tetragonal scandium tantalate [#119], (100) slab, 3.9 Å slab | HSE06 | conduction band minimum below the vacuum level 2.6 eV
clinopyroxene magnesium metagermanate | HSE06@PBE | calculated lowest direct band-gap energy E_dir 4.662 eV; vs observed: MgGeO3 (Pbca): optical gap = 5.68 eV (polycrystal, 295 K, diffuse reflectance)
monoclinic Sb₄SeTe₅ [#12] | PET-OMat-S (machine-learned potential) (remark: doubtful: it includes the strain energy of another functional's geometry) | heat of formation -0.2 eV per atom
orthorhombic PdSeS [#29], (010) slab, 5.9 Å slab | PBEsol | average nearest-neighbor distance 2.267 Å | slab thickness d between the centres of the outermost atoms 4.493 Å | minimum atomic pair distance r_min 2.266 Å
TiNbGe4 [F222], (110) surface, 4.3 Å film | PBEsol | E_vac − EF 4.4 eV
orthorhombic WVO₄ [#65] | LDA | bulk modulus 299 GPa
B2 LiHg, Pb on the Hg site (Pb(Hg)), substitution level 1/16 | MACE-MPA-0 (machine-learned potential) | energy of substitution 0.2 eV
orthorhombic Al₄TaNb₃O₁₆ [#71] | PBE (remark: doubtful: it includes the strain energy of another functional's geometry) | heat of formation -2.8 eV per atom
tetragonal Sr₂SeS [#129], Sb on the Se site (Sb(Se)) (site 2 of 2), x_Sb = 25% | PBEsol | calculated energy gap between occupied and unoccupied states 0.000 eV
rhombohedral NaYbS₂ [#166] | HSE03 (remark: 4f levels left out) | calculated largest energy gap near the Fermi level 3.068 eV | calculated energy gap between occupied and unoccupied states 3.068 eV; vs observed: band gap = 2.7 eV (optical absorption)
GaB2As3 [Cmc21], (110) surface, 16.1 Å film | PBEsol | conduction band minimum below the vacuum level 4.0 eV
AlGa3P3As [Amm2] | PBE (remark: doubtful: it includes the strain energy of another functional's geometry) | formation energy referenced to the Amm2 phases of Ga₄P₃As and Al₄P₃As -2.114 meV/atom
rhombohedral RuVO₃ [#161] | PBE | largest atomic spin magnetic moment 0.964 Bohr magnetons
hexagonal NbSiC₂ [#186] | PET-OMAD-S (machine-learned potential) | polycrystalline shear modulus in the Voigt-Reuss-Hill approximation 76.50 GPa | isotropic Young's modulus in the Voigt–Reuss–Hill (VRH) scheme 202.8 GPa | C11 327.3 GPa | C12 116.3 GPa | C13 118.0 GPa | C33 392.9 GPa
rock-salt zinc(II) oxide, (110) slab, 10.7 Å slab | PBEsol+U | conduction band minimum below the vacuum level 5.3 eV; vs observed: ZnO (phase not stated): electron affinity = 4.1 eV (from conduction band level)
monoclinic MgZnCl₄ [#12] | PBE+D3(BJ) | lowest zone-center optical phonon frequency (negative if imaginary) 93.51 cm⁻¹ | average electronic part of the relative permittivity 3.198